Calculated properties

CdZnSSe in P3m1, at 4 GPa; PBE0; computed lowest direct bandgap 2.494 eV [lab value: Cd0.5Zn0.5S0.5Se0.5 (wurtzite, P63mc): band gap 2.43 eV (film, 300 K, optical transmission)]
ordered Mg0.5Zn0.5O in P3m1; PW91; computed lowest direct bandgap 1.922 eV [lab value: Mg0.5Zn0.5O (alloy, P63mc): band gap 4.5 eV (film)]
MgSnSiO5 in Amm2, +2.4% uniaxial strain along [001]; GGA-PBEsol; computed lowest direct bandgap 2.595 eV
antifluorite potassium selenide; LDA; computed lowest direct bandgap 2.303 eV
In2GaAlP4 in I-4, +1% biaxial strain in the (100) plane; PBE0@PBE; computed lowest direct bandgap 2.813 eV
Na2TiWO6 in R3, at 6 GPa; PW91; computed lowest direct bandgap 3.728 eV
CdMg3S3Te in P3m1, -1% biaxial strain in the (0001) plane; GLLB-SC; computed lowest direct bandgap 2.071 eV
wurtzite magnesium telluride; GW (G0W0@PBEsol); computed lowest direct bandgap 3.481 eV [lab value: band gap 3.49 eV (β, wurtzite, direct)]
Al3InP4 in P-43m, +1% biaxial strain in the (001) plane, other dimensions held; GGA-PBEsol; computed lowest direct bandgap 1.605 eV
BP, sheet; GGA-PBEsol; computed lowest direct bandgap 0.873 eV
HfPtS4 in P2/m, +3% uniaxial strain along [100], other dimensions held; HSE06@PBE; computed lowest direct bandgap 1.814 eV
zinc metasilicate in Ibam; PBE0@PBE; computed lowest direct bandgap 6.250 eV
6H-CdI2 in P-3m1, -3% biaxial strain in the (0001) plane; r2SCAN+rVV10; computed lowest direct bandgap 2.626 eV [lab value: CdI2 (P63mc): smallest direct gap 3.8 eV (at an unstated temperature, by optical reflectivity, on a single crystal)]
ordered Sn0.25Ge0.125Si0.625 in Cm, +2.4% uniaxial strain along [001], other dimensions held; r²SCAN (remark: doubtful: the gap is so narrow that the bands may be crossed or inverted); computed lowest direct bandgap 0.137 eV
Cs2PNO6 in Pm; HSE06@PBE; computed lowest direct bandgap 5.100 eV
Sn2HfTiO6 in I4mm; HSE03; computed lowest direct bandgap 3.152 eV
ordered Ge0.5Si0.5O2 in P21, at 4 GPa; HSE06@PBE; computed lowest direct bandgap 6.558 eV
Pb2SSe, sheet; HSE06@PBE; computed lowest direct bandgap 1.701 eV
cesium hexafluoroantimonate in R-3; PBE0@PBE; computed lowest direct bandgap 8.445 eV
ordered Hf0.5Ti0.5O2 in Pnc2; RPBE; computed lowest direct bandgap 3.087 eV
ordered Cd0.25Zn0.75Te in Pm; PBE0@PBE; computed lowest direct bandgap 2.672 eV
tantalum pentoxide in Cmmm, -3.6% biaxial strain in the (001) plane; GGA-PBEsol; computed lowest direct bandgap 2.620 eV [lab value: unstrained Ta2O5 (Amm2): band gap 4.0 eV (powder, diffuse reflectance)]
Ge2SbInS5 in P3m1; HSE06@PBE; computed lowest direct bandgap 1.207 eV
ordered GaP0.375As0.625 in P2; HSE06@PBE; computed lowest direct bandgap 1.758 eV
LuScSi2O7 in C2, +3.6% shear strain between [010] and [001]; r²SCAN; computed lowest direct bandgap 5.372 eV
stannite-type Cu2CdSnTe4; HSE06; computed lowest direct bandgap 0.654 eV
TaNO in C2/m, +1% biaxial strain in the (001) plane; GGA-PBE; computed lowest direct bandgap 2.537 eV [lab value: unstrained TaNO (C2/m): smallest direct gap 2.59 eV (powder, optical)]
Cs2AgScF6 in Fm-3m, on the lattice of Cs2AgGaF6; HSE06; computed lowest direct bandgap 5.992 eV
ordered ZnS0.5Se0.5 in P63mc, +1% biaxial strain in the (0001) plane; GLLB-SC; computed lowest direct bandgap 2.435 eV
Li6NBr3 in I4/m, -3% uniaxial strain along [100]; GGA-PBE; computed lowest direct bandgap 2.396 eV
HfSiO4 in I-4m2, +0.75% biaxial strain in the (001) plane; GW (G0W0@PBE); computed lowest direct bandgap 6.279 eV
Sn3GeSe8 in P2/m; GGA-PBE (remark: doubtful: the gap is so narrow that the bands may be crossed or inverted); computed lowest direct bandgap 0.340 eV